DFT results

## Zn<sub>6</sub>B<sub>2</sub>C<sub>3</sub>O<sub>3</sub> (space group Pmm2), external pressure of 9 GPa
LDA results
computed energy band gap: 0.00 eV

## Sn3GeO8 (space group Cmmm)
r²SCAN+rVV10 results
computed energy band gap: 1.53 eV

## rutile-type ZrO<sub>2</sub>, +2.4% (001) biaxial strain
HSE06 results
computed energy band gap: 5.14 eV
measured: ZrO2 (phase not stated): band gap = 5.8 eV (gate oxide)

## rock-salt AgBr
revPBE results
computed energy band gap: 1.07 eV
measured: band gap = 2.69 eV (an indirect gap, at 4.2 K, by optical absorption, on a pure crystal)

## cubic perovskite YAlO<sub>3</sub> (space group Pm-3m)
TPSS results
computed energy band gap: 2.92 eV

## Li<sub>6</sub>NCl<sub>3</sub> (space group I4/m), in the unit cell of Li<sub>6</sub>NBr<sub>3</sub>
HSE06@PBE results
computed energy band gap: 3.29 eV

## cubic CaTiO3 (space group Pm-3m)
PBEsol results
computed energy band gap: 1.89 eV
measured: CaTiO3 (Pnma): band gap = 3.4 eV (single crystal)

## Sr<sub>2</sub>ZrTiO<sub>6</sub> (space group Pmm2)
WC results
computed energy band gap: 2.45 eV

## PtSeS (space group P-3m1), in the unit cell of HfSeS
PBE+D3(BJ) results
computed energy band gap: 0.76 eV

## InSnTe<sub>2</sub> (space group P4/mmm), +1% (001) biaxial strain
PBEsol results
computed energy band gap: 0.00 eV

## PdS2 (space group Pbca)
SCAN results
computed energy band gap: 0.00 eV
measured: band gap = 0.7 eV

## BaLi2Se2 (space group I4/mmm)
PBE results
computed energy band gap: 1.73 eV

## AgSb3 (space group Pm-3m), on the lattice of AgBi3
PBEsol results
computed energy band gap: 0.00 eV

## HfW (space group Pm-3m)
PBEsol results
computed energy band gap: 0.00 eV

## TaNb<sub>2</sub>C<sub>3</sub> (space group P-6m2), +1.2% (0001) biaxial strain
PBE results
computed energy band gap: 0.00 eV

## GaBP<sub>2</sub> (space group P-4m2), in the unit cell of AlBP<sub>2</sub>
GW (G₀W₀@PBEsol) results
computed energy band gap: 1.02 eV